Simulation summary

HSE06 hybrid DFT run on NaNbN₂ (P2/c) finished: computed minimum direct band gap = 2.76 eV, computed electronic band gap E_g with SOC included = 2.33 eV, density = 4.95 g/cm3, energy relative to competing phases = -126 meV/atom
r2SCAN meta-GGA run on Rb₃CuF₆ (P2₁/c) finished: computed minimum direct band gap = 2.34 eV
HSE06 hybrid DFT run on B₅As₃S₃ (Pna2₁) finished: computed minimum direct band gap = 2.30 eV, computed electronic band gap E_g with SOC included = 2.27 eV
HSE06 hybrid DFT run on Cd₃Al₂Si₃O₁₂ garnet finished: computed minimum direct band gap = 5.07 eV, computed electronic band gap E_g with SOC included = 4.95 eV
r²SCAN+U run on Ba2MgMoO6 (Fm-3m) finished: computed minimum direct band gap = 2.60 eV; vs measured: band gap 2.7 eV (powder, diffuse reflectance)
HSE06 hybrid DFT run on Ca₆Sc₂O₉ (P3̄1m) finished: computed minimum direct band gap = 5.67 eV
HSE06 hybrid DFT run on SnOF₂ (Pnma) finished: computed minimum direct band gap = 4.33 eV
HSE06 hybrid DFT run on AgGePH₃Br₃ (Cc) finished: computed minimum direct band gap = 3.32 eV, density = 3.25 g/cm3
HSE06 hybrid DFT run on TiSn₂O₄ (P4₂/mbc) finished: computed minimum direct band gap = 1.95 eV, computed electronic band gap E_g with SOC included = 1.91 eV; vs measured: optical gap 1.5 eV (roughly, the onset of the photovoltage, at an unstated temperature, by surface photovoltage spectroscopy, on a powder)
HSE06 hybrid DFT run on MoTeO₆ (Pc) finished: computed minimum direct band gap = 3.08 eV
HSE06+D3 run on Cs3LiMgGaAs3 (Aem2) finished: computed minimum direct band gap = 1.62 eV, computed electronic band gap E_g with SOC included = 1.47 eV, density = 4.83 g/cm3, energy relative to competing phases = 29 meV/atom
HSE06 hybrid DFT run on Zr₂TiGeO₈ (I4̄) finished: computed minimum direct band gap = 5.19 eV
HSE06 hybrid DFT run on (NH4)2C2O4·H2O (Pba2) finished: computed minimum direct band gap = 4.99 eV
HSE06 hybrid DFT run on ordered Li₂Hg₀.₅Cd₀.₅SnS₄ (Pm) finished: computed minimum direct band gap = 2.80 eV, computed electronic band gap E_g with SOC included = 2.78 eV
HSE06 hybrid DFT run on Sr₇W₅O₂₂ (P1̄) finished: computed minimum direct band gap = 4.12 eV, density = 5.80 g/cm3
r²SCAN+U run on CaTiV₂O₇ (Pnma) finished: computed minimum direct band gap = 2.41 eV
HSE06 hybrid DFT run on Na2SnO3 (C2/c) finished: computed minimum direct band gap = 4.43 eV, computed electronic band gap E_g with SOC included = 4.39 eV; vs measured: band gap 4.2 eV (powder, diffuse reflectance at room temperature)
HSE06 hybrid DFT run on diopside (calcium magnesium disilicate) finished: computed minimum direct band gap = 7.01 eV
HSE06 hybrid DFT run on Ru₂PoTe₃ (R3̄) finished: computed minimum direct band gap = 0.82 eV, computed electronic band gap E_g with SOC included = 0.49 eV
HSE06 hybrid DFT run on CsCuNpS₃ (Cmcm) finished: computed minimum direct band gap = 2.04 eV, computed electronic band gap E_g with SOC included = 1.90 eV
HSE06 hybrid DFT run on CaBi₂O₆ (P3̄1m) finished: computed minimum direct band gap = 2.83 eV, computed electronic band gap E_g with SOC included = 2.69 eV
HSE06 hybrid DFT run on Cr₂TiO₈ (P2₁3) finished: computed minimum direct band gap = 3.27 eV
HSE06 hybrid DFT run on Re₃TcGa₂Al₂Si₄ (P4mm) finished: computed minimum direct band gap = 1.36 eV, computed electronic band gap E_g with SOC included = 0.85 eV
HSE06 hybrid DFT run on zinc orthosilicate phase II finished: computed minimum direct band gap = 4.81 eV; vs measured: Zn2SiO4 (willemite, R-3): band gap 5.4 eV